Ac$_{2}$AuRb$_{3}$S$_{4}$ (P2$_{1}$/c) was studied in HSE, where its theoretical E$_{g}$ equals 1.80 eV. Within HSE, AsMg$_{3}$N (I4/mcm) is found to have a theoretical E$_{g}$ of 2.24 eV. Within HSE, AgBO$_{5}$SiZn (I-4) is found to have a theoretical E$_{g}$ of 3.84 eV. Within r²SCAN, Al$_{2}$FeTe (P4/nmm) is found to have a theoretical E$_{g}$ of 0.00 eV. GePt$_{4}$ (P3m1) was studied in r2SCAN+rVV10, where its theoretical E$_{g}$ equals 0.00 eV. AcCa$_{2}$I$_{4}$P (P3m1) was studied in HSE, where its theoretical E$_{g}$ equals 2.84 eV. Within r²SCAN, AuCa$_{2}$Cu$_{6}$O$_{24}$Pt$_{7}$ (P-1) is found to have a theoretical E$_{g}$ of 0.00 eV. Al4SbSiTe3 (C2/m) was studied in HSE, where its theoretical E$_{g}$ equals 1.29 eV. SeTeZn$_{2}$ (R3m) was studied in HSE, where its theoretical E$_{g}$ equals 1.55 eV. When ZnSe0.5Te0.5 (alloy, F-43m) is measured, the band gap is 2.12 eV. Within HSE, Sn2Nb2O7 (P1) is found to have a theoretical E$_{g}$ of 2.01 eV. Experiment gives Sn2Nb2O7 (Fd-3m) a band gap of 2.3 eV (powder, diffuse reflectance absorption edge). Within DD-r2SCANH with spin-orbit coupling, TlIn2(BO3)3 (C2/c) is found to have a theoretical E$_{g}$ of 4.89 eV. I$_{6}$PbSn (P-3m1) was studied in DD-r2SCANH with spin-orbit coupling, where its theoretical E$_{g}$ equals 2.46 eV. MgCoGa4 (Pmma) was studied in r2SCAN+rVV10, where its theoretical E$_{g}$ equals 0.00 eV. As$_{6}$HfO$_{24}$Sc$_{4}$Zn (Imm2) was studied in r²SCAN, where its theoretical E$_{g}$ equals 4.35 eV. Within HSE, CsGaSe$_{3}$ (P2$_{1}$/c) is found to have a theoretical E$_{g}$ of 2.73 eV. Experimentally, CsGaSe3 (P21/c) has a band gap of 2.17 eV (monoclinic, one-dimensional chains with diselenide units, powder, UV/vis diffuse reflectance). Mn3FeCo4Bi2 (I4/mmm) was studied in r²SCAN, where its theoretical E$_{g}$ equals 0.00 eV. NiAs-type CrSb was studied in r2SCAN+rVV10, where its theoretical E$_{g}$ equals 0.00 eV. Measurements on CrSb (P63/mmc) find a band gap of 0 eV (a metal, no gap). Within HSE, Ce$_{2}$GdRb$_{8}$S$_{12}$Ta (C2) is found to have a theoretical E$_{g}$ of 2.02 eV. Within HSE, AcO$_{4}$Ta (P2$_{1}$/c) is found to have a theoretical E$_{g}$ of 5.81 eV. stannite-type Cu$_{2}$GeHgS$_{4}$ was studied in r2SCANh, where its theoretical E$_{g}$ equals 0.97 eV. In the lab, Cu2GeHgS4 (high-temperature orthorhombic, Pmn21) shows a band gap of 1.6 eV. Nd$_{2}$O$_{2}$Se (P-3m1) (spin-restricted) was studied in r²SCAN (remark: 4f levels left out), where its theoretical E$_{g}$ equals 2.51 eV. As$_{2}$Mg$_{2}$Ra (P-3m1) was studied in HSE, where its theoretical E$_{g}$ equals 1.70 eV. AgAl$_{2}$HfN$_{4}$Pb$_{4}$Zr$_{7}$ (Pm) was studied in r²SCAN, where its theoretical E$_{g}$ equals 0.00 eV. Within r2SCAN+rVV10, Br$_{6}$SnV$_{2}$ (P312) is found to have a theoretical E$_{g}$ of 1.83 eV. In$_{2}$O$_{9}$Te$_{3}$ (P6$_{3}$/m) was studied in HSE, where its theoretical E$_{g}$ equals 4.76 eV. FeRbSe$_{2}$ (C2/c) was studied in r2SCAN+rVV10, where its theoretical E$_{g}$ equals 1.09 eV. Within PBE0, AlHf$_{7}$O$_{32}$Sr$_{16}$ (Pm) is found to have a theoretical E$_{g}$ of 2.56 eV. O$_{6}$Si$_{2}$Zr (P-31m) was studied in HSE, where its theoretical E$_{g}$ equals 5.52 eV. Within r²SCAN, La23RuO26(O2)11 (Pm) is found to have a theoretical E$_{g}$ of 1.42 eV. Be$_{2}$C$_{4}$Si$_{3}$ (P-42m) was studied in HSE, where its theoretical E$_{g}$ equals 2.25 eV. Within r2SCAN+rVV10, Pb6Bi3Nb5Se19 (Amm2) is found to have a theoretical E$_{g}$ of 0.00 eV. Bi$_{2}$Cs$_{4}$O$_{5}$ (P-1) was studied in r2SCAN+rVV10, where its theoretical E$_{g}$ equals 2.70 eV.